Simulation summary

1. orthorhombic Ag2PS3 (Imm2, #44): HSE06 (remark: without LO-TO splitting) highest phonon wavenumber at q = 0 (without LO–TO splitting) 518 cm⁻¹
2. tetragonal HfO2 (P42/nmc, #137): r2SCAN (remark: without LO-TO splitting) highest phonon wavenumber at q = 0 (without LO–TO splitting) 676 cm⁻¹; vs observed: HfO2 (P21/c): highest zone-centre phonon 773 cm⁻¹ (Raman scattering)
3. Ba2CdTeO6 (R-3), +1.2% biaxial strain in the (0001) plane: r2SCAN strain-induced change in total energy 2.727 meV atom⁻¹, avg. in-plane stress (+ = tension) 2.458 GPa
4. rhombohedral MoHf2S6 (R-3, #148): r2SCAN+rVV10 min. optical phonon freq. at Γ (imag. as negative) 65.23 cm⁻¹
5. monoclinic Al6SbAs5 (Cm, #8): PBEsol E_f -0.1 eV atom⁻¹
6. tetragonal Co3CuAl2 (P4mm, #99), +1.5% biaxial strain in the (001) plane: LDA net magnetic moment μ 0.4 μB/atom
7. rhombohedral MgTaN2 (R-3m, #166): SG4 ab-plane ρ × λ 8.138 10⁻¹⁶ Ω m², product of resistivity and electron mean free path along the c direction 36.55 10⁻¹⁶ Ω m²
8. rhombohedral CaAu2Si (R-3m, #166), on the lattice of CaCu2Si: r2SCAN electronic DOS in a window of about ±0.2 eV centered on the Fermi energy 0.361 states/eV per atom, mean Fermi velocity ⟨v_F⟩ 8.767 10⁵ m/s, orientationally averaged unscreened plasma frequency 7.207 eV, basal-plane Drude plasma energy ħω_p 8.509 eV, free-carrier plasma energy in the c direction 3.317 eV, directionally averaged resistivity–mean free path product 9.623 10⁻¹⁶ Ω m²
9. trigonal Ce2O2Te (P-3m1, #164): MACE-MPA-0 (machine-learned potential) C44 61.23 GPa, Poisson's ratio (Voigt–Reuss–Hill average) 0.251, speed of sound (longitudinal, polycrystalline) 4.497 km/s, polycrystalline transverse sound velocity 2.592 km/s, θ_D^el 310.7 K
10. triclinic Sn2PtSe3S3 (P1, #1): HSE06 theoretical VBM–CBM gap 1.8 eV
11. rhombohedral LaAlO3 (R-3c), +2.4% uniaxial strain along [1-100]: HSE06 theoretical E_g (direct) 5.002 eV; vs observed: unstrained LaAlO3 (R-3c): band gap 5.6 eV (single crystal, optical measurement)
12. ZnS (P3m1), +1.6% biaxial strain in the (0001) plane: GW (G0W0 from PBE) theoretical VBM–CBM gap 3.2 eV; vs observed: unstrained ZnS (sphalerite, F-43m): band gap 3.54 eV (298 K)
13. rhombohedral BiSc3Te6 (R3m, #160): rVV10 (remark: doubtful: the gap is so narrow that the bands may be inverted) m_e* 0.63 m_e
14. NiCu3Al2 (P-3m1): PET-OMat-S (machine-learned potential) (remark: without LO-TO splitting) highest phonon wavenumber at q = 0 (without LO–TO splitting) 324 cm⁻¹
15. MgAg2Al2 (C2/m), +1.2% biaxial strain in the (001) plane: PBEsol (remark: doubtful) strain-induced change in total energy 1.788 meV atom⁻¹
16. tetragonal NiCuIn4 (P4/mmm, #123), on the lattice of NiAgIn4: LDA electronic DOS in a window of about ±0.2 eV centered on the Fermi energy 0.408 states/eV per atom